Simulation summary

With PBEsol+DMFT at 600 K with a fixed double counting, we obtain for Ti3AlO (Cmcm, #63) a magnetic-ion character at the poorer band edge in DMFT, set to 0 if gapless or if a wide band determines the gap of 0.00 %.
Calculations on TaNiB2 (Pnma, #62) with r2SCAN yield a bulk modulus B of 302 GPa.
With HSE06+D3, we obtain for P4O7Se (P-1, #2) an enthalpy of formation of -1.61 eV/atom.
With r2SCAN, we obtain for the (101) surface of Sr3Ti2O6 (I4/mmm) a surface energy γ of 1.01 J m⁻².
Calculations on HfTaRe (P4/nmm, #129) with r2SCAN yield a mass density of 16.80 g/cm³, a cohesive energy E_c of 7.60 eV/atom and a total density of states (TDOS) at E_F of 0.33 per eV per atom.
With r2SCAN, we obtain for Y2NiOs3 (P63/mmc, #194) an elastic shear modulus of 68 GPa and an E-modulus of 183 GPa.
With r2SCAN, we obtain for BaPt2As2 (I4/mmm, #139) a net magnetic moment μ of 0.00 μ_B/atom.
In the lab, Nb3Pt (Pm-3n) shows a band gap of 0 eV (A15, a metal, no gap). Calculations on A15 Nb3Pt (Pm-3n, #223) with r2SCAN yield a calculated band gap E_g of 0.00 eV.
Calculations on Mn2CoPb (Imm2) with r2SCAN yield a max. atomic moment of 3.89 μ_B, a magnetisation μ_0M of 0.00 T, a magnitude of the spin polarization at the Fermi level of 0.00 % and an E(lowest non-FM order) − E(FM) of -11 meV per magnetic atom.
Calculations on a (211) slab of Nb3Al2 (P4/mbm, #127) with r2SCAN yield a surface energy γ of 2.30 J m⁻².
Calculations on Ba2CaSbO5F (I4mm) with HSE06 yield a calculated band gap E_g of 5.00 eV.
Calculations on CaLaMgTaO6 (Pc, #7) with HSE06 yield a calculated direct gap E_g^dir of 5.90 eV and a calculated band gap with SOC of 5.83 eV.
With r2SCAN+U, we obtain for PdCrTiO6 (P42nm, #102) a volume per atom of 10.2 A^3/atom.
In the lab, Be(OH)2 (P212121) shows a formation enthalpy of -902.5 kJ/mol (298 K). Calculations on behoite (Be(OH)2) with r2SCAN+rVV10 yield an enthalpy of formation of -1.86 eV/atom.
Calculations on rock-salt TiC (Fm-3m) (along: 1 0 0) with PBEsol yield an ideal tensile strength of 37.0 GPa and a strain at ultimate tensile strength (UTS) of 20 %.
Calculations on MnAlB (Cmcm) with r2SCAN yield an enthalpy of formation of -0.30 eV/atom.
With HSE06, we obtain for HfSbTe (Immm, #71) an enthalpy of formation of -0.78 eV/atom.
With r2SCAN, we obtain for CdGaSbS (R3m, #160) an optical dielectric constant calculated with r2SCAN of 9.21.
Calculations on Hf3GeO8 (I-42m, #121) with a learned potential, Reuss's bound at 300 K, on a structure that the potential relaxed and DFT didn't yield a Reuss bulk modulus at 300 K from a machine-learning interatomic potential of 229.1 GPa.
Calculations on Ba3Bi2O8 (R-3m) with r2SCAN yield a mass density of 6.59 g/cm³, an energy relative to competing phases of 99 meV/atom and a cohesive energy E_c of 4.49 eV/atom.
Calculations on the (100) surface of Ti4As3 (I-43d) with PBEsol yield a surface energy γ of 1.51 J m⁻².
With HSE06, we obtain for Cs2TlYBr6 (Fm-3m, #225) a calculated band gap E_g of 4.40 eV.
Calculations on Zr3TiPb2N2 (P3m1, #156) with r2SCAN yield an enthalpy of formation of -1.08 eV/atom.
With r2SCAN, we obtain for Al2Ti7O15 (C2/m) (remark: the magnetic order is undecided) a net magnetic moment μ of 0.13 μ_B/atom.
Calculations on Cr3Mn3Ni16Si7 (R3m, #160) with r2SCAN yield a bulk modulus B of 185 GPa.
With r2SCAN, we obtain for the (111) surface of TiTaSi (Fmmm) a work function of 3.72 eV.
Calculations on Ni2SnO4 (Fd-3m) with r2SCAN+U yield an enthalpy of formation of -1.48 eV/atom.
With r2SCAN, we obtain for a (10-1) slab of C2H7B7P2ICl (P21/c, #14) a surface energy γ of 0.03 J m⁻².
With HSE06, we obtain for K3AlF6 (Fm-3m) a calculated band gap E_g of 8.71 eV.
With r2SCAN, we obtain for ordered Ga0.2Al0.8Sb (Imm2, #44) an elastic shear modulus of 33 GPa and an E-modulus of 83 GPa.
Calculations on a (11-1) slab of Ti3SnO8 (P2, #3) with r2SCAN+U+rVV10 yield a surface energy γ of 1.43 J m⁻².
Experimentally, K2SnO3 (Pnma) has a volume of 17.66 Å³/atom (diffraction). With r2SCAN, we obtain for K2SnO3 (Pnma, #62) a volume per atom of 17.4 A^3/atom.